1. In2AlNP2 (space group P3m1), neutral aluminum monovacancy, 24-atom cell, from the pure elements: PBEsol (remark: doubtful) defect formation energy 2.47 eV
2. TaWSi4 (space group P-1): AM05 calculated band gap 0.00 eV
3. ThCoSi3 (space group I4mm): r2SCAN density of states within about 0.4 eV of the Fermi level 0.329 states/eV per atom
4. (100) Na2CdSnTe4 surface (space group I-42m), 12.3 Å film: LDA (remark: doubtful: it includes the strain energy of another functional's geometry) surface energy 0.26 J/m²
5. (100) Pd2Co3NiO6 surface (space group C2/m), 21.4 Å film: optB86b-vdW (remark: doubtful) density of states within about 0.2 eV of the Fermi level 0.349 states/eV per atom
6. (100) WP2 surface (space group C2/m), 3.7 Å film: rev-vdW-DF2 calculated band gap 0.00 eV [observed: bulk WP2 (Cmc21): band gap 0 eV (a metal, no gap)]
7. Ga2AlPAs2 (space group I-4m2): PBEsol hole mass (harmonic mean over directions) 0.172 m_e, shear modulus (Hill average) 44.41 GPa, Young's modulus (Hill average) 111.3 GPa, elastic constant C11 143.1 GPa, elastic constant C12 27.44 GPa
8. TaN, (10-10) surface slab, about 8 Å thick, with Mo for the outermost Ta: PBEsol mean distance to the nearest neighbour 2.055 Å, height between the outermost atoms 5.450 Å, distance from a replaced site to the nearest atom of the rest of the film 2.031 Å
9. In3GaAl2As2Sb4 (space group C2): r2SCAN (remark: doubtful: the cell and its end members may not have kept one structure) energy of mixing from In2AlAsSb2 and Ga2AlAsSb2 in the F222 structure 3.456 meV/atom
10. CdGa2S4 (space group C2): WC hole mass (harmonic mean over directions) 0.500 m_e [observed: CdGa2S4 (I-4): hole mass 0.59 m_e (single crystal, 10 K, analysis of measured exciton spectra)]
11. ordered GeTe0.75Se0.25, 2D form: PBE energy of mixing from GeSe and GeTe as such sheets 6.180 meV/atom
12. (100) Ta5NbC6 surface (space group C2/m), 14.2 Å film: r2SCAN work function 4.06 eV